Computed values

## copper indium telluride (CuInTe2) [P3m1, No. 156]
PET-MAD-S 1.6 (machine-learned potential) results
elastic constant C44: 11.81 GPa
Poisson's ratio (Hill average): 0.332
longitudinal speed of sound in a polycrystal: 3.383 km/s
transverse speed of sound in a polycrystal: 1.698 km/s
elastic Debye temperature: 182.0 K
observed: CuInTe2 (I-42d): longitudinal speed of sound 3.52 km/s (at room temperature, by ultrasonic pulse-echo, on a polycrystal), transverse speed of sound 1.853 km/s (polycrystal, 295 K, ultrasonic pulse-echo), Debye temperature 195 K (calorimetric, specific heat); CuInTe2 (I-42d): Poisson's ratio 0.313

## HfZrN2 [P-6m2]
PET-OMat-S (machine-learned potential) results
elastic constant C44: 113.5 GPa

## Zn5SeTe4 [R3m, No. 160]
SevenNet-0 (machine-learned potential) results
elastic constant C44: 14.43 GPa
Poisson's ratio (Hill average): 0.336
longitudinal speed of sound in a polycrystal: 3.527 km/s
transverse speed of sound in a polycrystal: 1.753 km/s
elastic Debye temperature: 192.1 K

## CoAgAl [P3m1, No. 156]
MACE-MPA-0 (machine-learned potential) results
elastic constant C44: 34.52 GPa
Poisson's ratio (Hill average): 0.348
longitudinal speed of sound in a polycrystal: 4.632 km/s
transverse speed of sound in a polycrystal: 2.238 km/s
elastic Debye temperature: 308.2 K

## Zn5S4Te [I-4m2, No. 119]
PET-OMat-S (machine-learned potential) results
elastic constant C44: 37.96 GPa

## Ti4NbN5 [R-3m, No. 166]
GFN1-xTB (tight binding) results
elastic constant C44: 100.1 GPa

## ZrMoN2 [P-6m2]
PET-OMAD-S (machine-learned potential) results
elastic constant C44: 158.1 GPa
Poisson's ratio (Hill average): 0.241
longitudinal speed of sound in a polycrystal: 7.915 km/s
transverse speed of sound in a polycrystal: 4.622 km/s
elastic Debye temperature: 689.8 K

## InGa3As2Sb2 [P3m1, No. 156]
PET-MAD-S 1.6 (machine-learned potential) results
elastic constant C44: 24.50 GPa
Poisson's ratio (Hill average): 0.266
Vickers hardness (empirical estimate): 4.375 GPa
longitudinal speed of sound in a polycrystal: 4.082 km/s
transverse speed of sound in a polycrystal: 2.304 km/s
elastic Debye temperature: 253.5 K

## In5GaP5Sb [P3m1, No. 156]
PET-OMat-S (machine-learned potential) results
elastic constant C44: 24.91 GPa
Poisson's ratio (Hill average): 0.284
Vickers hardness (empirical estimate): 4.106 GPa

## SnSi6C7 [R3m, No. 160]
PET-OMAD-S (machine-learned potential) results
elastic constant C44: 125.5 GPa

## CdZnO2 [P-4m2]
DFT-PBEsol results
remark: doubtful
elastic constant C44: 37.61 GPa
Poisson's ratio (Hill average): 0.406
longitudinal speed of sound in a polycrystal: 4.991 km/s
transverse speed of sound in a polycrystal: 1.986 km/s
elastic Debye temperature: 278.6 K

## LaScAlGaO6 [R3, No. 146]
DFT-PBEsol results
elastic constant C44: 79.88 GPa
highest zone-centre vibration of the computed cell: 703.0 cm⁻¹
energy of mixing from LaAl2GaO6 and LaSc2GaO6 in the R3 structure: -38.47 meV/atom
Poisson's ratio (Hill average): 0.284
longitudinal speed of sound in a polycrystal: 7.181 km/s
transverse speed of sound in a polycrystal: 3.941 km/s